At the DFT (PBE) level, Au₃Mg (P6₃/mmc) (remark: without LO-TO splitting) shows a highest optical phonon frequency at Γ of 211 cm⁻¹.
At the DFT (PBEsol) level, O₄RuTi (Pmn2₁) shows an a of 3.010 Å, a lattice constant b of 9.060 Å, a lattice parameter c of 4.563 Å, a crystallographic density Dx of 5.684 g/cm^3, a mean nearest-neighbour distance of 1.942 Å and a min. O–1NN distance of 1.906 Å.
According to PET-OMat-S (machine-learned potential), GaNaSeTe (R3m) (remark: doubtful: it includes the strain energy of another functional's geometry) has a heat of formation of -0.2 eV/atom.
According to DFT (r2SCAN), AuBiS₂ (P3m1) (remark: doubtful: it includes the strain energy of another functional's geometry) has a heat of formation of 0.0 eV/atom.
At the DFT (r2SCAN) level, PdS₂ (Pbca) (remark: doubtful) shows a density of electronic states g(E) within roughly 0.4 eV on either side of the Fermi level of 0.171 states/eV per atom.
At the DFT (PBE) level, CoIrMoNi (Pmmm) (+4.5% [100]/[001] shear strain) shows a density of electronic states g(E) within roughly 0.2 eV on either side of the Fermi level of 1.090 states/eV per atom and an average vF of 2.451 10⁵ m/s.
At the DFT (PBEsol) level, CoRh (P-6m2) ((10-10) in-plane biaxial strain of +1.2%) shows a density of electronic states g(E) within roughly 0.2 eV on either side of the Fermi level of 1.173 states/eV per atom, an average vF of 3.459 10⁵ m/s, a spin polarization ratio near the Fermi energy of -11.07 %, a maximum local spin moment of 1.921 μB, a strain-induced change in total energy of 4.789 meV per atom and an average in-plane stress (σxx + σyy)/2 (tensile > 0) of 5.361 GPa.
At the SevenNet-0 (machine-learned potential) level, Li₂NbO₆Ta (R3) shows a volume of 11 A^3/atom.
According to PET-OMAD-S (machine-learned potential), Ge₂Hf₃ (P6₃/mmc) has a lowest optical phonon frequency at Γ (imaginary shown as negative) of -33.11 cm⁻¹.
At the rigid-ion Morse (force field) level, 9R-BaGeO₃ (R-3m) (remark: without LO-TO splitting) shows a highest optical phonon frequency at Γ of 882 cm⁻¹.
According to DFT (LDA), CdHgSe₂ (R3m) (at the lattice parameters of CdHgS₂) has a theoretical energy band gap of 0.0 eV.
When FeCr2S4 (Fd-3m) is measured, the net moment is 0.269 μB/atom (at 4.2 K, by magnetometry, on a single crystal). At the DFT (r2SCAN) level, FeCr2S4 (Fd-3m) (at 5 GPa) shows a total magnetic moment per atom of 0.3 Bohr magnetons per atom.